First-principles data

monoclinic Ba$_2$YCu$_5$S$_6$ in C2/m, biaxial ε$_∥$ = +1.5%, (100) plane by PBE -> maximum first-shell Y–neighbour separation r$_{max}$ 2.784 angstrom, lattice strain perpendicular to the (100) planes -1.377 %
hexagonal Sc$_2$ZnSnO$_6$ in P$\bar{6}$m2 by MACE-MPA-0 (machine-learned potential) -> C$_{44}$ 56.83 GPa
monoclinic Y$_2$ZrSiO$_7$ in Cm by HSEsol -> calculated E$_g$ (direct) 6.271 eV
monoclinic Sc$_2$AlGaSiO$_8$ in Cm by LDA -> calculated E$_g$ (direct) 3.637 eV
tetragonal In$_2$GaPSb$_2$ in I$\bar{4}$m2, under uniaxial strain of +2% in the [001] direction by optB86b-vdW (remark: without LO-TO splitting) -> highest-frequency Γ mode without LO–TO splitting 278 cm⁻¹
cubic BiGa in Fm$\bar{3}$m by PET-OMAD-S (machine-learned potential) -> atomic volume 25 Å³ per atom
orthorhombic SiGe in Pmma by PET-OMAD-S (machine-learned potential) -> VRH shear modulus G 45.07 GPa, Hill-averaged Young's modulus 113.0 GPa, Poisson's ratio from the Hill-averaged bulk and shear moduli 0.254, Vickers hardness (empirical model) 6.805 GPa, isotropic aggregate V$_P$ 5.888 km/s, shear sound speed (polycrystalline) 3.383 km/s
ZrSe$_2$, two-dimensional crystal by r2SCAN -> electron affinity (EA) 5.1 eV
rhombohedral CuInC$_2$O$_6$ in R$\bar{3}$, biaxial ε$_∥$ = +1.5%, (0001) plane by PBE -> lattice parameter along the a axis 4.923 angstrom, cell length c 15.82 angstrom, density 4.476 g cm⁻³, average nearest-neighbor distance 1.492 angstrom, shortest In nearest-neighbour distance 2.212 angstrom, maximum first-shell In–neighbour separation r$_{max}$ 2.212 angstrom
rutile CrO$_2$, TiO2 (rutile) type input geometry by PBE -> atomic volume 10 Å³ per atom; vs expt.: volume 9.50 Å³/atom (diffraction)
α-SnS, biaxial ε$_∥$ = +1.2%, (100) plane by rVV10 -> strain-induced change in total energy 1.741 meV/atom, mean in-plane normal stress in the tension-positive convention 0.872 GPa
cubic MoC in Fm-3m by PBE -> density 8.632 g cm⁻³, average nearest-neighbor distance 2.182 angstrom, lattice parameter along the a axis 4.363 angstrom, average distance from the Mo site to its 6 nearest neighbors 2.182 angstrom; vs expt.: density 9.15 g/cm³ (fcc), a = 4.28 Å (α, cubic)
rhombohedral TiV$_3$O$_6$ in R3, biaxially strained by +1% in the (0001) plane, cell otherwise fixed by PBEsol -> magnetic moment 0.1 μB/atom
hexagonal Al$_2$S$_3$ in P6$_1$, pressure: 2 GPa by LDA -> atomic volume 19 Å³ per atom
trigonal TiTa$_2$Nb$_3$N$_6$ in P3m1, biaxial ε$_∥$ = -1.6%, (0001) plane by r2SCAN -> D(E) averaged from about 0.4 eV below to about 0.4 eV above E$_F$ 0.271 states/eV per atom, strain-induced change in total energy 13.90 meV/atom, mean in-plane normal stress in the tension-positive convention -13.08 GPa
tetragonal Mg$_2$PdZn in P4/mmm by PET-OMat-S (machine-learned potential) (remark: without LO-TO splitting) -> highest-frequency Γ mode without LO–TO splitting 277 cm⁻¹
L12 Pt$_3$Zn in Pm$\bar{3}$m by PET-OMat-S (machine-learned potential) -> atomic volume 15 Å³ per atom; vs expt.: volume 14.75 Å³/atom (diffraction)
2H-GaAs, under uniaxial strain of -1.5% in the [11$\bar{2}$0] direction by r2SCAN -> effective mass of electrons 0.06 mₑ; vs expt.: unstrained GaAs (zinc blende, F-43m): electron mass 0.067 m_e (literature value)
ScGaN2 in P3m1, +4.5% biaxial strain in the (11-20) plane, other dimensions held by SCAN -> effective mass of electrons 0.20 mₑ
monoclinic La$_3$NaAu$_2$O$_6$ in C2/m by LAK (remark: doubtful: it includes the strain energy of another functional's geometry) -> formation energy per atom -2.7 eV atom⁻¹
orthorhombic WMoSe$_4$ in Pmma, biaxial ε$_∥$ = +1%, (100) plane by HSE06@PBE -> calculated VBM–CBM gap 1.2 eV; vs expt.: Mo0.5W0.5Se2 (monolayer, P63/mmc): optical gap 1.63 eV (monolayer, 12 K, photoluminescence)
In6S7 in P21/m by MACE-MPA-0 (machine-learned potential) -> formation energy per atom -0.5 eV atom⁻¹
trigonal CdZn$_2$SSe$_2$ in P3m1, pressure: 1.5 GPa by PBEsol (remark: without LO-TO splitting) -> highest-frequency Γ mode without LO–TO splitting 320 cm⁻¹
EuFe9Ga2 in I41/amd by PBE+U -> magnetic moment 1.1 μB/atom